1. ordered Sn0.125Si0.875 (P-43m, cubic): HSE06 computed minimum direct band gap 0.773 eV
2. GeBi2Sb2Te7 (P3m1, trigonal), (0001) in-plane biaxial strain of +3%, no out-of-plane cell relaxation: HSE06@PBE (remark: doubtful: the step to a band edge, which was taken from another method's bands, may not hold here) computed minimum direct band gap 0.461 eV
3. HfGe2TiO8 (Pmm2, orthorhombic), uniaxial [010] strain of +3%: optB88-vdW computed minimum direct band gap 1.987 eV
4. PbGeO2 (Cmc2_1, orthorhombic): HSE06@PBE computed minimum direct band gap 2.566 eV
5. Au2WS4 (P-42m, tetragonal), uniaxial [110] strain of +3%: PBE0@PBE computed minimum direct band gap 2.387 eV
6. GeSi5 (I-4m2, tetragonal): LAK computed minimum direct band gap 1.158 eV
7. SiSe2 (Ibam, orthorhombic), uniaxial [001] strain of -1.2%: HSE03 computed minimum direct band gap 2.464 eV
8. BaSrP4O12 (P2/m, monoclinic), applied [100]–[010] shear of +0.75%: PBEsol computed minimum direct band gap 5.268 eV
9. ordered Mg0.6Zn0.4O (Immm, orthorhombic): PBE computed minimum direct band gap 2.796 eV
10. Sc2Ge2Te5 (P-3m1, trigonal): B3LYP computed minimum direct band gap 1.536 eV
11. SiO2 (P6222): PBE computed minimum direct band gap 6.027 eV; vs expt.: SiO2 (P42/mnm): optical gap = 8.75 eV (single crystal, 290 K, optical absorption threshold)
12. Hf2ZrSnO8 (P1, triclinic), uniaxial [001] strain of +1.6%: HSE06@PBE computed minimum direct band gap 5.382 eV
13. SrTiO3 (R3m, rhombohedral): PBEsol computed minimum direct band gap 2.606 eV; vs expt.: SrTiO3 (Pm-3m): smallest direct gap = 3.74 eV (photoelectrolysis quantum efficiency)
14. ordered Sc0.5In0.5N (R-3m, rhombohedral): r²SCAN0 computed minimum direct band gap 5.082 eV
15. alpha-SnCN2H5I3 (Amm2, orthorhombic), uniaxial [010] strain of +3%: HSE06@PBE computed minimum direct band gap 1.268 eV
16. Sr2ZrHfO6 (P4/mmm, tetragonal): HSE06@PBE computed minimum direct band gap 5.662 eV
17. ordered Mg0.75Zn0.25O (Pm-3m, cubic), applied [001]–[110] shear of +3.6%: PBE computed minimum direct band gap 3.036 eV
18. ordered Sn0.875Ge0.125O (Cm, monoclinic): rSCAN computed minimum direct band gap 1.845 eV
19. vacancy-ordered double perovskite Cs2SnBr6 (Fm-3m): PBE0@PBE computed minimum direct band gap 3.126 eV
20. hexagonal Na3P (P63/mmc), on the lattice of Na3As: PW91 computed minimum direct band gap 0.306 eV
21. Sn4Ge2Se3Te3 (P3m1, trigonal), applied [0001]–[11-20] shear of +6.75%: r²SCAN+rVV10 (remark: doubtful: the gap is so narrow that the bands may be crossed or inverted) computed minimum direct band gap 0.490 eV
22. SnGeSi2O8 (P3m1): PBE0@PBE computed minimum direct band gap 5.266 eV
23. WMoS2Se2 (P3m1, trigonal), uniaxial [11-20] strain of +2%: LDA computed minimum direct band gap 1.359 eV; vs expt.: WMoS2Se2 (alloy, P63/mmc): optical gap = 1.74 eV (nanostructure, UV-Vis absorbance)
24. alpha-AlF3 (R-3c), at 4 GPa: PBE0@PBE computed minimum direct band gap 11.26 eV; vs expt.: AlF3 (R-3c) at ambient pressure: band gap = 11.0 eV (approximate value)